Simulation summary

We ran r2SCAN+rVV10 on MoNbReS8W [#25] (biaxially strained by +1% in the (010) plane) and found that its calculated band gap is 0.00 eV. We ran GLLB-SC on Sc2GaAlO6 [P-6m2] (at 12 GPa) and found that its mean electron mass is 0.67 m_e. When SSeW [#164] (biaxially strained by -1% in the (0001) plane) is calculated with HSE06@PBE, the calculated band gap is 0.72 eV. Experiment gives SSeW (P3m1) an optical gap of 1.89 eV (film, 1 layer, 4 K, reflectance contrast and photoluminescence). We ran Stillinger-Weber (force field) on Hg4SSeTe2 [#156] and found that its bulk modulus is 49 GPa. We ran r2SCAN meta-GGA on GeMo2Si5W [#8] (uniaxial strain ∥ [010]: -2.4%) and found that its lattice constant a is 12.10 Å, its lattice constant b is 4.456 Å, its lattice constant c is 4.567 Å, its density is 8.084 g/cm³, its mean distance to the nearest neighbour is 2.578 Å and its shortest distance from Ge to its first shell of neighbours is 2.606 Å. We ran PBE+U on CsF9MnZn3 [#188] and found that its lattice constant a is 7.555 Å and its lattice constant c is 11.43 Å. We ran GGA-PBEsol on AgBr2Cu [#166] and found that its volume is 20.4 Å³/atom. We ran PBE+D3(BJ) on ordered W0.75Mo0.25S2 [#44] (uniaxial strain ∥ [100]: -1%) (remark: doubtful) and found that its mean electron mass is 0.53 m_e. When Be2Si [#225] is calculated with r2SCAN meta-GGA, the volume is 12.3 Å³/atom. We ran GGA-PBE on CaBi2O4 [Fd-3m] and found that its volume is 17.9 Å³/atom. We ran RPBE on AuLi2Mg3 [#164] (biaxially strained by +1.5% in the (10-10) plane) and found that its volume is 19.4 Å³/atom. We ran GFN1-xTB (tight binding) on MoNbS8W2 [#25] and found that its lowest optical phonon at the zone centre (negative if imaginary) is 19.62 cm⁻¹.